Calculated properties

[HSE] monoclinic Pb6Sn2TeS3Se4 (space group Cm): computed VBM–CBM gap = 0.75 eV
[HSE] (11-20)-oriented rhombohedral Mg2Zn3S2Te3 surface (space group R3m), film thickness 8.4 Å: computed VBM–CBM gap = 2.95 eV
[HSE] tetragonal NiAu2Zn (space group P4mm): computed VBM–CBM gap = 0.00 eV
[HSE] rhombohedral CaGa2P2O7 (space group R32): computed VBM–CBM gap = 4.97 eV
[HISS+SOC] chalcopyrite GaAlAs2 (space group I-42d), (110) surface, 10.0 Å film: computed VBM–CBM gap = 1.62 eV
[HSE] ScNiC2, slab cut parallel to the (100) plane, approximately 8 Å thick, with Co on the outermost Ni sites: computed VBM–CBM gap = 0.00 eV
[HSE] tetragonal MgZnCdHgTe4 (space group I-4): computed VBM–CBM gap = 1.56 eV
[HSE] (100)-oriented tetragonal Ti2Co surface (space group I4/mcm), film thickness 8.7 Å: computed VBM–CBM gap = 0.00 eV [measured: bulk Ti2Co (Fd-3m): band gap 0 eV (a metal, no gap)]
[HSE12s] tetragonal TiTa5Pt2 (space group P-4m2): computed VBM–CBM gap = 0.00 eV
[HSE] monoclinic Ge2ZrF8 (space group C2/m), 2D slab, 1L: computed VBM–CBM gap = 5.98 eV
[r²SCAN] orthorhombic VW3 (space group Immm): computed VBM–CBM gap = 0.00 eV
[HSE] (11-20)-oriented trigonal Rh3NiAl6 surface (space group P3m1), film thickness 4.1 Å: computed VBM–CBM gap = 0.00 eV